First-principles data

When RbO4Cl (space group F-43m) (+2.4% biaxial strain in the (001) plane, other dimensions held) is calculated with PBE0@PBE, the calculated E_g is 7.68 eV. When tetragonal Ga4PAs3 (space group P-4m2, #115) (keeping the Al4PAs3 lattice) is calculated with GGA-PBEsol (remark: doubtful), the static dielectric constant is 16.3. When trigonal Hf2V (space group P-3m1, #164) (+1% (0001) biaxial strain) is calculated with GGA-PBE, the atomic volume is 19.9 Å³/atom. When tetragonal Sr2CrVO6 (space group P4/mmm, #123) (ordered P4/mmm structure with 33% unlike-atom pairs) is calculated with GGA-PBE, the atomic volume is 11.5 Å³/atom. We ran MACE-MPA-0 (machine-learned potential) on rhombohedral ScInO3 (space group R3c, #161) and found that its elastic stiffness coefficient c44 is 70.88 GPa, its Poisson's ratio (Hill) is 0.308, its polycrystalline longitudinal elastic wave velocity v_l is 6.857 km s⁻¹, its polycrystalline shear wave velocity is 3.614 km s⁻¹ and its Debye characteristic temperature from elastic data is 516.6 K. When orthorhombic TlBiI4 (space group Cmmm, #65) is calculated with GLLB-SC, the hole conductivity effective mass (directional harmonic mean) is 0.447 m_0. When monoclinic Pd3Ni5 (space group P2/m, #10) is calculated with MACE-MPA-0 (machine-learned potential), the frequency of the lowest Γ-point optical mode (negative values denote imaginary frequencies) is 46.00 cm^-1. When matlockite-type SrFBr (space group P4/nmm) (+5.4% shear strain between [001] and [110]) is calculated with WC, the hole conductivity effective mass (directional harmonic mean) is 1.224 m_0. When β-Ga2O3 (space group C2/m) (+1% biaxial strain in the (100) plane) is calculated with GGA-PBEsol, the atomic volume is 10.7 Å³/atom. In experiments on unstrained Ga2O3 (C2/m), the volume is 10.44 Å³/atom (273 K, diffraction). When monoclinic GeSi2O6 (space group C2, #5) (+2% strain along [001], no Poisson relaxation) is calculated with GGA-PBE, the frequency of the lowest Γ-point optical mode (negative values denote imaginary frequencies) is 110.9 cm^-1. We ran GGA-PBE on a sheet of BiSb5Te9 (+0.5% uniaxial strain along a shortest lattice vector) and found that its electron affinity χ is 4.43 eV. When rock-salt GeC (space group Fm-3m, #225) is calculated with PBE+D3(BJ), the calculated density is 6.865 g/cc, the mean nearest-neighbour distance is 2.171 Å, the a-axis length is 4.343 Å and the shortest distance between germanium and a neighbouring atom is 2.171 Å. When trigonal Si3CGe2 (space group P3m1, #156) is calculated with PW91, the atomic volume is 18.1 Å³/atom. We ran GW (G₀W₀@LDA) on trigonal ZnSiN2 (space group P3m1, #156) (-1% uniaxial strain parallel to [0001]) and found that its calculated E_g (direct) is 2.056 eV. We ran GGA-PBE on rhombohedral Mg2HfSiO6 (space group R3, #146) (-1.2% uniaxial strain parallel to [0001]) and found that its calculated E_g is 4.83 eV. We ran SCAN on TiCu (space group P-6m2) and found that its formation energy is 0.11 eV atom⁻¹. Experiment gives TiCu (P4/nmm) a formation enthalpy of -22.2 kJ/mol (powder, calorimetry). We ran GGA-PBE on trigonal SnGe3Si8 (space group P3m1, #156) (-2% uniaxial strain parallel to [0001]) and found that its energy difference ΔE with respect to the unstrained lattice is 4.438 meV per atom and its uniaxial stress (tension positive) is -3.144 GPa. When tetragonal Pb2ZrNbO6 (space group P4/mmm, #123) is calculated with SevenNet-0 (machine-learned potential), the Hill shear modulus is 58.41 GPa, the Young's modulus (Voigt–Reuss–Hill average) is 156.2 GPa, the elastic stiffness coefficient c11 is 232.7 GPa, the elastic stiffness coefficient c12 is 150.8 GPa, the elastic stiffness coefficient c13 is 96.05 GPa and the elastic stiffness coefficient c33 is 291.3 GPa. We ran EAM (force field) on Ti (space group P6/mmm) (remark: without LO-TO splitting) and found that its ω_max(Γ) is 285 cm^-1. We ran MACE-MPA-0 (machine-learned potential) on tetragonal Al2CoCu (space group P4/mmm, #123) (+1.6% uniaxial strain parallel to [110]) and found that its frequency of the lowest Γ-point optical mode (negative values denote imaginary frequencies) is 125.8 cm^-1. When trigonal Ta4WHfC6 (space group P3m1, #156) is calculated with PET-OMAD-S (machine-learned potential), the formation energy is -0.62 eV atom⁻¹. When CsBaClBr2 (space group P4/mmm) is calculated with MACE-MPA-0+D3(BJ) (machine-learned potential), the frequency of the lowest Γ-point optical mode (negative values denote imaginary frequencies) is -37.34 cm^-1. We ran GGA-PBE on cubic V3NiAl2C (space group Fd-3m, #227) and found that its maximum site-projected spin moment is 0.000 μB. When orthorhombic W3MoS6Se2 (space group Imm2, #44) is calculated with rev-vdW-DF2, the atomic volume is 18.9 Å³/atom.